Computed values

| Compound | Symmetry | System | experimental value | Method | V/N [Å³/atom] |
|---|---|---|---|---|---|
| rutile SnO2 | P42/mnm | -2.25% biaxial strain in the (100) plane | unstrained SnO2 (P42/mnm): volume 11.92 Å³/atom (diffraction) | DFT (r2SCAN) | 11.9 |
| Fe₂CoSn | F4̄3m | - | - | PET-OMat-S (machine-learned potential) | 13.3 |